Computed values

With r²SCAN, we obtain for SrTeF6 [#2] a formation energy of -3.00 eV/atom. With r2SCAN with independent particles and G0W0's gap, at long wavelengths, we obtain for LiScGeS4 [#62] (gap: G0W0, wavelength: 589, thickness: 500) a long-wave refractive index by independent particles of 2.29 and a long-wave birefringence by independent particles of 0.161. With r2SCAN+U+rVV10, we obtain for Cu3VO4 [I-42m] a volume of 11.6 Å³/atom. Calculations on Fe2GeO5 [Cc] with r²SCAN yield a density of 5.44 g/cm³ and a cohesive energy of 5.11 eV/atom. With r2SCAN+rVV10, we obtain for FeSnAs [P213] a volume of 20.0 Å³/atom. With r2SCAN+rVV10, we obtain for CoHfS3 [#12] a largest atomic moment of 2.30 μB, a magnetisation of 0.00 T and a lead of parallel spins over the best other order of -46 meV per magnetic atom. Calculations on Sc2Co3Si [P63/mmc] with GGA-PBEsol yield a volume of 13.1 Å³/atom. As measured, Sc2Co3Si (P63/mmc) has a volume of 13.96 Å³/atom (diffraction). With r2SCAN+rVV10, we obtain for K2SrCdSb2 [#26] a shear modulus of 16 GPa and a Young's modulus of 41 GPa. With SCAN, we obtain for La3Sc2AlO9 [C2/c] a formation energy of -3.78 eV/atom. Calculations on SrAgTiNbO6 [#146] with r²SCAN yield a density of 5.89 g/cm³ and a cohesive energy of 6.04 eV/atom. Calculations on Hf4CrC5 [I4/m] with r²SCAN yield a magnetic moment of 0.00 μB/atom. With r²SCAN, we obtain for Ba2LaTc2O6N [I4/mmm] a shear modulus of 68 GPa and a Young's modulus of 178 GPa. Calculations on Sr3ScInSb4 [#19] with r²SCAN yield a volume of 35.1 Å³/atom. With r²SCAN, we obtain for the (100) surface plane of Zn3Fe2SiS8 [#4] a surface energy of 0.29 J/m2. Calculations on NiGaF5 [#18] with r2SCAN+U yield a density of 4.83 g/cm³ and an energy above competing phases of 19 meV/atom. Calculations on Zr2Sb2O7 [#9] with HSE yield a calculated band gap of 4.04 eV. Calculations on ScTiCoPd5 [#123] with r²SCAN yield a density of 9.60 g/cm³, an energy above competing phases of 30 meV/atom, a cohesive energy of 4.91 eV/atom and a states at Fermi level of 0.42 per eV per atom. With r²SCAN, we obtain for CoBe4Al [#216] a density of 3.87 g/cm³, an energy above competing phases of -139 meV/atom and a cohesive energy of 4.25 eV/atom. With r²SCAN, we obtain for Re2MnB2 [P-3m1] a density of 13.21 g/cm³, an energy above competing phases of 182 meV/atom, a cohesive energy of 6.31 eV/atom and a states at Fermi level of 0.51 per eV per atom. Calculations on V2MoO5 [#13] with r2SCAN+U yield a largest atomic moment of 1.51 μB and a magnetisation of 0.53 T. Calculations on MgGa6GeAs8 [#216] with r²SCAN yield a bulk modulus of 66 GPa. With r²SCAN, we obtain for Pu5AgHg2 [Cmcm] a formation energy of -0.19 eV/atom. Calculations on BaV2Sb2 [#127] with r²SCAN yield a density of 6.05 g/cm³, an energy above competing phases of 196 meV/atom, a cohesive energy of 3.76 eV/atom and a states at Fermi level of 0.62 per eV per atom. Calculations on aluminum phosphate [#215] with r²SCAN yield a shear modulus of 98 GPa and a Young's modulus of 258 GPa. When AlPO4 (berlinite, P3121) is measured, the shear modulus is 33 GPa (298 K, isotropic average, constant electric field).